* Mo₂SSe₃ [P3m1], neutral Mo monovacancy (V_Mo) (next to 3 S and 3 Se), 24-atom cell: HSEsol (remark: doubtful: the moment doesn't fit the electron count, so bands are partly filled on this k-mesh) calculated highest occupied to lowest unoccupied eigenvalue gap 0.000 eV, total spin moment per cell 1.5 μB, largest atomic spin magnetic moment 0.286 μB
* alpha-CeIr₂Si₂(100) slab, 8.1 Å film: DFT (PBEsol) specific surface energy 2.14 J/m2
* InGaN₂ [P3m1]: PBE0 calculated largest Eg near the Fermi energy 1.935 eV, calculated highest occupied to lowest unoccupied eigenvalue gap 1.935 eV [observed: In0.5Ga0.5N (alloy, wurtzite, P63mc): band gap = 1.75 eV (film, 295 K, optical absorption)]
* Zn2SSe [P3m1], Fe substituting for Zn (next to 3 S and 1 Se), under +3% of biaxial strain in the (0001) plane, 1 in 18: DFT (PBE) unit cell dimension a 4.067 angstrom, length of lattice vector c 6.371 angstrom, average bond length at the dopant site (4 nearest neighbors) 2.430 angstrom, relative change in volume per atom -0.164 %